Calculated properties

| crystal | symmetry | theory | calculated bandgap energy [eV] | observed |
|---|---|---|---|---|
| GaAl$_2$N$_3$ | R3, No. 146 | HSE06@PBE | 4.49 | GaAl2N3 (alloy, P63mc): band gap 4.87 eV (film, optical transmittance and reflectance) |